Computed values

With LDA, we obtain for elpasolite Cs2NaInCl6 a computed smallest direct gap of 2.804 eV. When it is measured, the optical gap is 4.9 eV (powder, UV-vis absorption).

Calculations on MgCd3ZnTe5 (R3m) with LDA yield a volume of 32.0 Å³ per atom.

With HSE06, we obtain for Si3C (P3m1) (at 5 GPa) a computed band gap of 0.00 eV.

Calculations on Rb2SnTeO6 (R3, rhombohedral) with r2SCAN+D3(BJ) yield a mean electronic relative permittivity of 3.056, a long-wavelength refractive index (mean over directions) of 1.748 and a birefringence (extraordinary less ordinary index) of -0.138.

With r2SCAN, we obtain for ordered Cd0.125Zn0.875Se0.25Te0.75 (Pmm2, orthorhombic) a static dielectric constant of 10.6.

With TM, we obtain for SrInN (P4/nmm) a density of states within about 0.2 eV of the Fermi level of 0.176 states/eV per atom.

With HSE06, we obtain for SrSc2TiO6 (P-3m1, trigonal) a computed band gap of 3.24 eV.

With LDA, we obtain for InAl4P5 (I-4) a formation energy of -0.53 eV per atom.

With PET-OMAD-S (machine-learned potential), we obtain for ordered In0.5Al0.5P0.75As0.25 (P-4m2, tetragonal) a formation energy of -0.36 eV per atom.

With TM, we obtain for Pd9AlIn2 (Immm, orthorhombic) (biaxial ε_∥ = +2.4%, (001) plane) a density of states within about 0.4 eV of the Fermi level of 0.572 states/eV per atom.

With r2SCAN+D4+SOC, we obtain for BaLu2ZnSe5 (I4/mcm, tetragonal) (remark: doubtful: it includes the strain energy of another functional's geometry) a formation energy of -1.78 eV per atom.

With PBEsol, we obtain for Na2LiSbSe4 (I-4, tetragonal) (remark: doubtful: it relaxed to a cell whose proportions differ from the given one's by over 8%) a lowest optical phonon at the zone centre (negative if imaginary) of 31.59 cm⁻¹, a mean electronic relative permittivity of 6.073 and a long-wavelength refractive index (mean over directions) of 2.464.